When CoIn<sub>3</sub> intermetallic in P4<sub>2</sub>/mnm is calculated with SevenNet-l3i5 (machine-learned potential), the formation enthalpy is -0.03 eV atom⁻¹. We ran SevenNet-0+D3(BJ) (machine-learned potential) on CdI2-type magnesium bromide in P-3m1 and found that its formation enthalpy is -1.76 eV atom⁻¹. As measured, MgBr2 (P-3m1) has a formation enthalpy of -524.2 kJ/mol (powder, 298 K, solution calorimetry). When ordered Ba<sub>0.5</sub>Sr<sub>0.5</sub>Zr<sub>0.5</sub>Ti<sub>0.5</sub>O<sub>3</sub> in Pmmm is calculated with DFT-PBEsol, the formation enthalpy is -3.30 eV atom⁻¹. We ran DFT-PBE on Na6SiO in P-6m2 and found that its formation enthalpy is -0.19 eV atom⁻¹. We ran DFT-PBE on lithium platinum hydride (Li<sub>2</sub>PtH<sub>4</sub>) in I4/mmm and found that its formation enthalpy is -0.47 eV atom⁻¹. We ran MACE-MPA-0 (machine-learned potential) on indium oxide (In<sub>3</sub>O<sub>4</sub>) in Fd-3m and found that its formation enthalpy is -1.58 eV atom⁻¹. We ran RPBE+SOC on Ge3S2Se in P-3m1 (remark: doubtful: it includes the strain energy of another functional's geometry) and found that its formation enthalpy is -0.09 eV atom⁻¹. We ran DFT-PBE on scandium lutetium sulfide (ScLuS<sub>3</sub>) in R-3c and found that its formation enthalpy is -1.74 eV atom⁻¹. When ClKS<sub>3</sub> in R3m is calculated with DFT-PBEsol, the formation enthalpy is -0.37 eV atom⁻¹. When ordered InP<sub>0.75</sub>As<sub>0.125</sub>Sb<sub>0.125</sub> in Cm is calculated with PET-MAD-S 1.6 (machine-learned potential), the formation enthalpy is -0.34 eV atom⁻¹. When a sheet of Mo2S3Se is calculated with PET-OMat-S (machine-learned potential), the formation enthalpy is -0.84 eV atom⁻¹. We ran PET-OMat-S (machine-learned potential) on Ga3BP3Sb in P3m1 and found that its formation enthalpy is -0.02 eV atom⁻¹. We ran PET-MAD-S 1.6 (machine-learned potential) on a sheet of GeBiSbTe4 and found that its formation enthalpy is -0.14 eV atom⁻¹. When lithium niobium sulfide (LiNbS<sub>3</sub>) in R3c is calculated with revPBE (remark: doubtful: it includes the strain energy of another functional's geometry), the formation enthalpy is -0.93 eV atom⁻¹. We ran MS2 on 2H-gallium phosphide and found that its formation enthalpy is -0.40 eV atom⁻¹. Experimentally, GaP (F-43m) has a formation enthalpy of -103.8 kJ/mol (from red phosphorus). We ran DFT (LDA) on ordered Pb<sub>3</sub>CdS<sub>1.5</sub>Se<sub>2.5</sub> in Pm (remark: doubtful: it includes the strain energy of another functional's geometry) and found that its formation enthalpy is -0.51 eV atom⁻¹. When thallium gallium arsenide (TlGaAs<sub>2</sub>) in P4/mmm is calculated with PET-MAD-S 1.6 (machine-learned potential), the formation enthalpy is 0.11 eV atom⁻¹. When LaCuOS in P4/nmm is calculated with DFT-PBE, the formation enthalpy is -2.04 eV atom⁻¹. When iron nickel boride (Fe<sub>3</sub>Ni<sub>3</sub>B<sub>2</sub>) in P2<sub>1</sub> is calculated with DFT-PBE, the formation enthalpy is -0.21 eV atom⁻¹. When AsNi<sub>3</sub>O<sub>8</sub>V in C2/m is calculated with PBE+U, the formation enthalpy is -1.71 eV atom⁻¹. We ran PET-MAD-S 1.6+D3(BJ) (machine-learned potential) on ordered WS<sub>0.5</sub>SeTe<sub>0.5</sub> in P3m1 (P3m1-ordered, unlike-pair fraction 5%) and found that its formation enthalpy is -0.55 eV atom⁻¹. We ran DFT-PBEsol on ordered Cd<sub>0.5</sub>Hg<sub>0.25</sub>Zn<sub>0.25</sub>Te in Cm and found that its formation enthalpy is -0.23 eV atom⁻¹. When berlinite (aluminium phosphate) is calculated with SevenNet-l3i5 (machine-learned potential), the formation enthalpy is -2.66 eV atom⁻¹. When AlPO4 (P3121) is measured, the formation enthalpy is -1733.4 kJ/mol (berlinite, 298.15 K). When ScPt3B in Pm-3m is calculated with DFT-r2SCAN, the formation enthalpy is -0.68 eV atom⁻¹.